compound, symmetry, case, experiment, theory, remark, result
RbW, Pm-3m, -, -, PW91, -, density of electronic states g(E) within roughly 0.4 eV on either side of the Fermi level 2.785 states/eV per atom
ScYAl2N4, P4mm, -, -, SevenNet-l3i5+D3(BJ) (machine-learned potential), without LO-TO splitting, top zone-centre optical mode 829 cm^-1
CdHgZnTe3, P3m1, -, -, PBEsol, -, Hill-averaged shear modulus G_H 16.18 GPa; E_Hill 43.20 GPa; elastic stiffness c11 67.75 GPa; elastic stiffness c12 31.98 GPa; elastic stiffness c13 29.28 GPa; elastic stiffness c33 77.13 GPa
Ga2PN, P3m1, -, -, PET-OMAD-S (machine-learned potential), -, atomic volume 15.5 Å3/atom
Cs3Br2Cl, P-3m1, -, -, PBEsol, -, electron band mass 0.31 mₑ
B1 YS, -, -, -, LDA, without LO-TO splitting, top zone-centre optical mode 310 cm^-1
CdPb2S2Se, I4/mmm, -, -, LDA, doubtful: it includes the strain energy of another functional's geometry, enthalpy of formation -0.53 eV/atom
antifluorite K2S, -, at 1.5 GPa, K2S (Fm-3m) at ambient pressure: volume = 33.65 Å³/atom (diffraction), PBEsol, -, atomic volume 30.6 Å3/atom
rock-salt MgSe, Fm-3m, -, -, PET-MAD-S 1.6 (machine-learned potential), -, atomic volume 20.5 Å3/atom
A15 V3Pt, Pm-3n, -, -, PBEsol, without LO-TO splitting, top zone-centre optical mode 296 cm^-1
cubic SrF2, Fm-3m, -, bulk modulus = 74 GPa, PBEsol, -, compression modulus 73 GPa
HAlO2, Pmn2_1, "+3% biaxial strain in the (001) plane, other dimensions held", -, r2SCAN+rVV10, -, E_strain 16.43 meV per atom; direction-averaged in-plane stress σ_ip (positive for tension) 12.34 GPa